How well do first-principles methods describe β-BaAlF5?

Volume
- expt.: 13.59 Å³/atom (diffraction)
- calculated, DFT (r2SCAN): 13.54 Å³/atom